Electronic dielectric constant: calculated and measured

Bi2S3 (Pnma)
- calculated, HSE06+D3: 12.18
- calculated, r2SCAN: 12.82
- measured: 10.9 (orthorhombic)

β-LiGaO2
- calculated, LDA: 3.34
- calculated, HSE06: 2.98
- calculated, r2SCAN: 3.11
- measured: 2.931 (along b, ellipsometry)
- measured: 3.05 (along a)

Lu2O3 (Ia-3)
- calculated, r²SCANh: 3.7
- calculated, HSE06: 3.61
- calculated, r2SCAN: 3.87
- measured: 4

berlinite (AlPO4) (P3221)
- calculated, PBEsol: 2.408
- measured: 2.32 (in the basal plane, optical value quoted from Weber's handbook)
- measured: 2.35 (along c, optical value quoted from Weber's handbook)

chalcopyrite AgGaSe2
- calculated, r²SCAN+rVV10 with independent particles and HSE06's gap: 7.22
- calculated, HSE06: 6.91
- calculated, r²SCAN+rVV10 shifted to the HSE06 gap: 7.22
- measured: 6.8 (chalcopyrite)

1T-HfSe2
- calculated, r2SCAN: 9.5
- calculated, HSE06: 8.67
- calculated, r²SCAN+rVV10 shifted to the HSE06 gap: 9.37
- measured: 8.05 (in the basal plane, infrared reflectivity)
- measured: 7.25 (in the basal plane, FTIR micro-reflectance)

diamond-cubic Ge
- calculated, r²SCAN, on the r²SCAN+rVV10 structure: 17
- calculated, HSE06: 15.7
- calculated, r2SCAN: 17.5
- measured: 16 (cubic)

rhombohedral AsI3 (R-3)
- calculated, r2SCAN: 6.08
- measured: 3.9 (along c)
- measured: 4.8 (in the basal plane)

α-Fe2O3 (R-3c)
- calculated, HSE06: 6.1
- calculated, HSE06, on the structure from r²SCAN+U: 6.1
- calculated, r²SCAN+U shifted to the HSE06 gap: 5.58
- measured: 7 (α, in the basal plane, 298 K, infrared-active phonon modes)
- measured: 6.7 (α, along c, 298 K, infrared-active phonon modes)

α-Fe2SiO4
- calculated, r²SCAN+U and HSE06: 3.41
- calculated, r²SCAN+U shifted to the HSE06 gap: 3.35
- calculated, HSE06: 3.41
- measured: 3.5 (along b, 295 K, oscillator fit to polarized infrared reflectance)

KH2PO4 (I-42d)
- calculated, r2SCAN: 2.29
- calculated, r²SCAN shifted to the HSE06 gap: 2.32
- measured: 2.16 (single crystal, at 500 nm, along c, square of index near 500 nm, not long-wavelength limit)
- measured: 2.28 (single crystal, at 500 nm, in the basal plane, square of index near 500 nm, not long-wavelength limit)

α-MoTe2
- calculated, HSE06, on the structure from r²SCAN+rVV10: 14.86
- calculated, r2SCAN: 15.45
- calculated, HSE06: 14.9
- measured: 20.3 (2H, in the basal plane, infrared reflectivity)
- measured: 8.4 (2H, along c, 77 K, derived from reflectance at 1.6 um, liquid-nitrogen temperature)

yttrium gallium garnet (Y3Ga5O12)
- calculated, r2SCAN: 3.84
- calculated, HSE06: 3.65
- calculated, PBE0: 3.64
- measured: 3.72 (garnet)

zinc-blende GaP (F-43m)
- calculated, HSE06: 8.92
- calculated, PBEsol: 10.63
- calculated, PBE0: 8.77
- measured: 9.11 (cubic)
- measured: 9.04 (zincblende)
- measured: 9.1 (300 K)
- measured: 8.998 (single crystal, 300 K, infrared optical measurement)

monoclinic GaTe (C2/m)
- calculated, r2SCAN: 8.66
- calculated, PBE: 8.07
- calculated, PBEsol: 10.6
- measured: 6.2

3R-WS2 (R3m)
- calculated, r²SCAN+D3(BJ): 10.81
- calculated, HSE06: 10.3
- calculated, r²SCAN+rVV10 shifted to the HSE06 gap: 10.9
- measured: 6.8 (3R, along c, 77 K, derived from reflectance at 0.83 um, liquid-nitrogen temperature)
- measured: 19 (3R, in the basal plane, 298 K, derived from reflectance at 0.83 um)